formula  symmetry  case  theory  remark  result  experiment
YMn₂PbSi  I4mm  on the lattice of YMn2GeSi  r2SCAN  -  DOS near EF (about ±0.2 eV) 0.506 states/eV per atom; near-EF spin polarization -39.38 %; largest single-site spin moment (m_max) 2.376 Bohr magnetons  -
KMgIrCl₆  P312  on the lattice of RbMgIrCl6  optB88-vdW  doubtful  electron effective mass m* 3.42 mₑ  -
TiPtSn  P6₃/mmc  -  r2SCAN  -  ρ_calc 11.40 g/cm^3; average distance from each atom to its closest neighbor 2.729 Å; a-axis length 4.582 Å; cell length c 5.794 Å; mean distance between the tin site and the 11 closest atoms 2.893 Å  -
Ag₂CdSiSe₃Te  Cm  at 0.5 GPa  PBEsol  doubtful: the gap is so narrow that the bands may be inverted  electron effective mass m* 0.06 mₑ  -
TaAs₂  C2/m  -1% biaxial strain in the (001) plane  PBEsol  -  calculated electronic band gap 0.00 eV  -
CaBi₂ZrO₆  R3  -  r2SCAN  -  median photon energy of the optical transitions 6.619 eV  -
Zr3Sn  I-4  -  r2SCAN  -  atomic volume 23.5 Å3/atom  Zr3Sn (Pm-3n): volume = 22.31 Å³/atom (diffraction)
ScOI  C2/m  -2% biaxial strain in the (100) plane  PET-MAD-S 1.6+D3(BJ) (machine-learned potential)  -  atomic volume 21.4 Å3/atom  -
Li₆UO₆  R3̄m  +3% biaxial strain in the (0001) plane, other dimensions held  r2SCAN+D4  -  εs 7.2  -
InGaP2  P3m1  -4.5% biaxial strain in the (0001) plane  HSE06@PBE  -  calculated electronic band gap 1.42 eV  unstrained Ga0.5In0.5P (alloy, F-43m): band gap = 1.92 eV (298 K, totally disordered alloy, near 1:1 Ga:In)
CoAg₂Sn₄  C2/m  -  PET-OMat-S (machine-learned potential)  -  lowest zone-center optical phonon frequency (negative if imaginary) 51.20 cm^-1  -
PbZnSn₂SeS₃  Cm  -  HSE06  -  calculated minimum direct band gap 1.000 eV  -
3R-Ta₂CS₂  -  +1% biaxial strain in the (0001) plane  HSE06+D3(BJ)  -  DOS near EF (about ±0.2 eV) 0.238 states/eV per atom; E_strained − E_unstrained 3.629 meV per atom; average in-plane stress (tensile positive) 3.771 GPa  -
RuNiPtAl  F-43m  -  SOGGA  -  formation energy from the elements -0.19 eV per atom  -
YRu₂Li₃  P6/mmm  -  PBEsol  -  lowest zone-center optical phonon frequency (negative if imaginary) 71.46 cm^-1  -
TlFeSe₂  C2/m  -1% uniaxial strain along [010]  HSE06  not the ground state; doubtful: this method may have relaxed the cell to another structure than the given one  DOS near EF (about ±0.2 eV) 0.162 states/eV per atom  -
Ga2Al4P5As  P3m1  -  PBEsol  -  polycrystalline longitudinal sound velocity 6.770 km s⁻¹; aggregate shear-wave velocity VS 3.833 km s⁻¹; Debye temperature from elastic constants 461.8 K  -
FeCo2Pt5  Cmmm  -  HSE06  -  DOS near EF (about ±0.2 eV) 0.330 states/eV per atom; near-EF spin polarization -16.31 %; largest single-site spin moment (m_max) 3.652 Bohr magnetons  -
Y₄Sb₃Bi  Pmmm  -  rMS-RPBEl  -  DOS near EF (about ±0.4 eV) 0.137 states/eV per atom  -
Mg₃HfSe₂Br₆  P2₁/c  -  PBEsol  -  ρ_calc 4.431 g/cm^3; average distance from each atom to its closest neighbor 2.565 Å; a-axis length 6.469 Å; unit-cell parameter b 7.712 Å; cell length c 13.35 Å; conventional-cell β 90.02 degrees  -
K2Li4SbAs  Pmm2  +2.25% biaxial strain in the (001) plane  r2SCAN  -  energy at which optical absorption first reaches 10 per micrometre 2.478 eV; reflectance R at λ = 589 nm 24.93 %; index of refraction at 589 nm 2.987; index of refraction at 193 nm 0.880; k (193 nm) 1.474  -
Cs₂H₂Te  C2/c  +2% biaxial strain in the (010) plane  r2SCAN  doubtful  orientationally averaged effective hole mass (harmonic average) 2.078 mₑ  -
Mn₆Fe₃Co₂Ni  Cm  +1.5% biaxial strain in the (001) plane  r2SCAN  -  DOS near EF (about ±0.4 eV) 1.303 states/eV per atom; E_strained − E_unstrained 7.377 meV per atom; average in-plane stress (tensile positive) 7.499 GPa  -
Ti6NbAl5  P2/m  +1.5% shear strain between [100] and [010]  TM  -  DOS near EF (about ±0.4 eV) 0.825 states/eV per atom  -